r²SCAN run on Hf2Rh (I4/mmm) finished: E_form = -0.64 eV/atom; vs expt.: Hf2Rh (Fd-3m): formation enthalpy = -201 kJ/mol, or -0.693 eV per atom (give or take 0.016)
r²SCAN run on Cu2RhS4 (Imma) finished: E_form = -0.35 eV/atom
r²SCAN run on LaInO3 (R-3c) finished: E_form = -2.76 eV/atom
r²SCAN run on WMo2Si6 (C222) finished: E_form = -0.38 eV/atom
r²SCAN run on Mg2Rh (Pnma) finished: E_form = -0.40 eV/atom
r²SCAN run on ordered Zr0.5Ti0.5O2 (C2/m) finished: E_form = -3.46 eV/atom; vs expt.: ZrTiO4 (orthorhombic alpha-PbO2 type, disordered, Pbcn): formation enthalpy = -2015 kJ/mol (powder, 298 K, oxide-melt solution calorimetry with tabulated oxide enthalpies)
r²SCAN run on Ca12Ag6In (Im-3) finished: E_form = -0.25 eV/atom
r²SCAN run on NbMo3Ga2C2 (P3m1) finished: E_form = -0.24 eV/atom
r²SCAN run on DyPaMoO6 (P42nm) finished: E_form = -3.20 eV/atom
r2SCAN+rVV10 run on C11H11Cl4N3OPd (P-1) finished: E_form = -0.29 eV/atom
r²SCAN run on LaAg2Ga (Amm2) finished: E_form = -0.39 eV/atom
r2SCAN+U run on Mn2FeTi3(PO4)6 (R3) finished: E_form = -2.65 eV/atom